Task: estimate the MACE-MPA-0 (machine-learned potential) result for antiperovskite Sr3SnO (Pm-3m, #221).
Answer: V/N 27.5 A^3/atom

Task: estimate the DFT (PBEsol) result for Sn3Ge3N8 (Pm) (+1.5% biaxial strain in the (001) plane).
Answer: lattice constant a 8.407 Å, lattice constant b 3.294 Å, cell length c 8.416 Å, D_calc 5.609 g/cc, mean NN distance 1.905 Å and shortest Sn–neighbor distance in the first coordination shell 1.994 Å

Q: What does DFT (PBEsol) give for S1 Se2 Zn3 (P-3m1, #164) (at 3 GPa)?
A: The average DOS within approximately ±0.2 eV of the Fermi level is 0.229 states/eV per atom.

Q: What does DFT (PBEsol) give for Li3 Zn2 (R-3m, #166)?
A: The average DOS within approximately ±0.2 eV of the Fermi level is 0.338 states/eV per atom.

Task: estimate the r2SCAN meta-GGA result for Zr2TaC (P63/mmc).
Answer: average DOS within approximately ±0.2 eV of the Fermi level 0.854 states/eV per atom

Q: What does DFT (PBEsol) give for Mg2 Pt1 (P6222, #180) (+2% (10-10) biaxial strain, out-of-plane dimension fixed)?
A: The average DOS within approximately ±0.4 eV of the Fermi level is 0.359 states/eV per atom, the E_strain is 8.851 meV atom⁻¹ and the mean in-plane stress σ∥ (positive = tensile) is 3.651 GPa.

Q: What does DFT (PBE) give for Al2 O6 Te1 (Cmmm, #65)?
A: The D_calc is 5.065 g/cc, the mean NN distance is 1.893 Å, the lattice constant a is 6.253 Å, the lattice constant b is 6.520 Å and the cell length c is 8.929 Å.

Q: What does r2SCAN meta-GGA give for Hf2 O8 V1 W1 (Cmmm, #65)?
A: The calculated VBM–CBM gap is 0.00 eV.

Task: estimate the r2SCAN meta-GGA result for NbTi3O8 (Pmm2) (+1.2% biaxial strain in the (010) plane).
Answer: longest Ti bond length in the first coordination shell 2.039 Å and ε⊥ (normal to the (010) plane) -1.301 %

Task: estimate the MS2 result for Pr2O3 (praseodymium(III) oxide) (P-3m1, #164) (+0.5% [0001] uniaxial strain).
Answer: largest on-site spin moment 1.886 μB

Q: What does HSEsol give for Fe1 Na1 S2 (P41212, #92)?
A: The calculated VBM–CBM gap is 2.10 eV.

In the lab, unstrained LiLa2RuO6 (P21/c) shows an ordered moment of 2.2 μB (for Ru, give or take 0.2, by neutron diffraction).
Q: What does vdW-DF2 give for double perovskite LiLa2RuO6 (-0.75% (010) biaxial strain)?
A: The largest on-site spin moment is 1.800 μB.